DFT results

formula, space group, system, theory, volume per atom [Å³ per atom], measured
Co1 Cs3 Ni1 O5, "P21/m, #11", -, r2SCAN, 22.9, -
Li1 O7 Rb1 S2, "P1, #1", spin polarization neglected, r2SCAN, 15.4, -
Mn2Rh2B, I4/mcm, no spin, r2SCAN, 11.9, -
Fe6 Ge2 P1, "P-62m, #189", -, r2SCAN, 12.0, -
Y2In3N5, Cmc21, -, r2SCAN, 16.5, -
cubic perovskite AgNiF3, "Pm-3m, #221", -, r2SCAN, 12.2, -
Eu(OH)2, P-3m1, -, r2SCAN, 12.6, -
Br2 Te1, "P21/c, #14", -, r2SCAN+rVV10, 32.5, -
Al2 As8 Be9, "P-4, #81", -, r2SCAN, 16.4, -
Na1 Te1, "I4/mcm, #140", -, r2SCAN, 29.3, -
Cr2 Sc1, "I4122, #98", -, r2SCAN, 18.0, -
Ge1 Li1 O5 Sb1, "P-1, #2", -, r2SCAN, 11.7, -
Al1 F6 Rb1 Sr1, "F-43m, #216", -, HSE06, 16.8, -
Rb2MgNiBr6, P4/mmm, -, r2SCAN+rVV10, 28.1, -
B40 Be7 C1, "P1, #1", -, r2SCAN, 7.3, -
Cd1 O3 Ti1, "P21/c, #14", -, r2SCAN, 11.5, Cd1 O3 Ti1 (Pna21): volume 11.03 Å³/atom (diffraction)
Ba1 Hg1 Mg1 Sb2, "P3m1, #156", -, PBE, 33.1, -
Ba1 Ca2 Sb2, "I4/mmm, #139", -, HSEsol, 36.0, -
ErFe2Si2, I4/mmm, no spin, PBE, 14.7, -
F2 O1 Pu1, "P63/mmc, #194", -, r2SCAN+rVV10, 11.8, -
Cl1 H3 Li1 P1, "Pc, #7", -, r2SCAN+rVV10, 15.2, -
Pb2 Pd1, "I4/mcm, #140", -, r2SCAN, 23.7, volume 22.95 Å³/atom (diffraction)
B2 Eu1 F2 O3, "P-3, #147", -, r2SCAN, 11.0, -
RbPbF3, Pnma, -, r2SCAN, 19.2, -